{"formula": "VMo4", "sg": "R-3m", "xc": "r2SCAN+SOC", "density of states within about 0.4 eV of the Fermi level [states/eV per atom]": 0.523}
{"formula": "Al8Ge", "sg": "I4/mmm", "case": "Ge_Al⁰ (next to 11 Al and 1 Ge), 27-atom supercell", "xc": "LDA", "remark": "doubtful", "density of states within about 0.4 eV of the Fermi level [states/eV per atom]": 0.435}
{"formula": "SrRu2IrGa4", "sg": "R-3m", "case": "neutral Ru-on-Sr antisite, 32-atom cell", "xc": "HSE06", "density of states within about 0.4 eV of the Fermi level [states/eV per atom]": 0.427}
{"formula": "Ti2MnRh2AuGa2", "sg": "P-4m2", "xc": "HSE06", "volume [Å³/atom]": 14.1}
{"formula": "BaIr2In5 (010) surface", "sg": "Immm", "case": "t_film = 11.8 Å", "xc": "r²SCAN", "density of states within about 0.2 eV of the Fermi level [states/eV per atom]": 0.541}
{"formula": "Zr4MnRh3 (110) surface", "sg": "P4/mmm", "case": "t_film = 6.8 Å", "xc": "HSE06", "remark": "doubtful: it includes the strain energy of another functional's geometry", "surface energy [J/m2]": 1.26}
{"formula": "lutetium orthophosphate", "sg": "I41/a", "xc": "HSE06", "calculated widest gap near the Fermi level [eV]": 7.876, "calculated gap between filled and empty levels [eV]": 7.876, "experiment": "LuPO4 (I41/amd): optical gap = 8.6 eV (host exciton creation energy)"}
{"formula": "TiP2S6", "sg": "R3", "case": "2D sheet, 2 ML", "xc": "rVV10", "cleavage energy [J/m2]": 0.33}